DFT results

TiGeSi, (001) film, about 9 Å thick (on the ordered crystal's own axes), with Pd for the outermost Ge by PBEsol => ⟨d_NN⟩ 2.541 angstrom, separation of the outermost nuclei along the surface normal 6.827 angstrom, nearest-neighbor distance between a substituted site and the rest of the film 2.651 angstrom
NiAs-type vanadium monophosphide, (10-10)-oriented surface, t_film = 5.4 Å by PBEsol => surface energy σ 1.89 J m⁻²
YScInN3 (Imm2), (010)-oriented surface, t_film = 4.7 Å by r²SCAN+rVV10 => electron affinity (EA) 2.23 eV
lithium zinc phosphide, slab cut parallel to the (110) plane, approximately 14 Å thick, with In on the outermost Li sites by HSE06@PBE => calculated VBM–CBM gap 1.38 eV
HfZrS2Se2 (P2/m) by LDA (remark: doubtful: the gap is so narrow that the bands may be inverted) => average electron effective mass 0.37 m₀
ScTaC2 (R-3m) by PBEsol => density of states within about 0.4 eV of the Fermi energy 0.160 states/eV per atom
HfTiN2Cl2 (P2_1/m), 2D form, 2-layer-thick film by revPBE => electron affinity (EA) 5.27 eV
Cd2SiO4 (Pbam), (010) surface, 9.7 Å film by MACE-MPA-0 (machine-learned potential) => surface energy σ 1.11 J m⁻²
Au2Ag (P-3m1), neutral Ag vacancy, 27-atom cell by PBEsol (remark: doubtful) => density of states within about 0.4 eV of the Fermi energy 0.343 states/eV per atom
Mo4S2Se3Te3 (Pm) by LDA => density of states within about 0.4 eV of the Fermi energy 0.372 states/eV per atom
chromium orthoniobate (I-4m2), (100)-oriented surface, t_film = 7.7 Å by AM05 (remark: doubtful: it includes the strain energy of another functional's geometry) => surface energy σ 0.75 J m⁻²
InGaN2 (P3m1) by HSE06@PBE => calculated minimum direct energy gap 1.509 eV [observed: In0.5Ga0.5N (alloy, wurtzite, P63mc): band gap 1.75 eV (film, 295 K, optical absorption)]
Ba4Pt2LiAuAs4 (Imm2) by PBEsol => V/N 25.7 Å^3/atom
hcp copper, neutral monovacancy (VCu), 36 atoms per supercell by PBEsol => density of states within about 0.4 eV of the Fermi energy 0.305 states/eV per atom
Cd2MgS3 (P3m1), (11-20)-oriented surface, t_film = 6.1 Å by HSE06@PBE => calculated minimum direct energy gap 3.147 eV
Tl2ClI (Amm2) by rev-vdW-DF2 => unit-cell edge length a 5.032 angstrom, lattice constant b 4.519 angstrom, c-axis lattice parameter 12.51 angstrom, D_calc 6.670 g cm⁻³, ⟨d_NN⟩ 3.141 angstrom, average interlayer spacing 6.253 angstrom